Computed values

formula	space group	case	observed	functional	remark	result
wurtzite CdS	-	-	band gap 2.42 eV (bulk)	PBEsol	-	calculated smallest direct gap 1.086 eV
face-centered cubic Ir	-	at a pressure of 4.5 GPa	Ir (Fm-3m) at ambient pressure: band gap 0 eV (a metal, no gap)	revTPSS	-	calculated bandgap 0.0 eV
MoSe2	-	nanosheet	-	PET-OMat-S (machine-learned potential)	-	average in-plane Young's modulus Y_2D 91.83 N/m
AgCu5Sb2	Amm2	-	-	LAK	-	D(E) averaged from about 0.2 eV below to about 0.2 eV above E_F 0.222 states/eV per atom
YGe2SbTe5	P3m1	at a pressure of 1 GPa	-	rev-vdW-DF2	-	hole eff. mass (directional harmonic avg.) 0.134 m0
Na4CuPdF8	P-1	(100) biaxial strain, ε = -1.6%	-	HSE06	-	magnetic moment 0.1 Bohr magnetons per atom
Nb4WSi5	R-3m	-	-	r2SCAN	-	atomic volume 17 Å³ per atom
WReO6	-	nanosheet	-	PBE	doubtful	work function φ 5.7 eV
GaAl3Se6	R-3	-	-	PBEsol	-	atomic volume 21 Å³ per atom
SnC	R3m	(0001) biaxial strain, ε = -1.5%	-	r2SCAN	-	hole eff. mass (directional harmonic avg.) 0.219 m0
In4B3P7	Cm	on the lattice of Ga4B3P7	-	HSE06	-	calculated bandgap 0.2 eV
Ge3Si3N8	Pm	(100) biaxial strain, ε = -1%	-	LDA	doubtful	hole eff. mass (directional harmonic avg.) 1.545 m0
NaCrSe2	R-3m	-	-	MACE-MPA-0 (machine-learned potential)	-	frequency of the lowest Γ-point optical mode (negative values denote imaginary frequencies) 116.2 cm^-1
Cd4Hg2STe5	P3m1	-	-	LDA	-	frequency of the lowest Γ-point optical mode (negative values denote imaginary frequencies) 15.32 cm^-1
HgMnS2	Cm	-	-	PBE	-	m_e* 0.15 m0
ScAlN2	P4/mmm	-	-	SCAN	-	atomic volume 10 Å³ per atom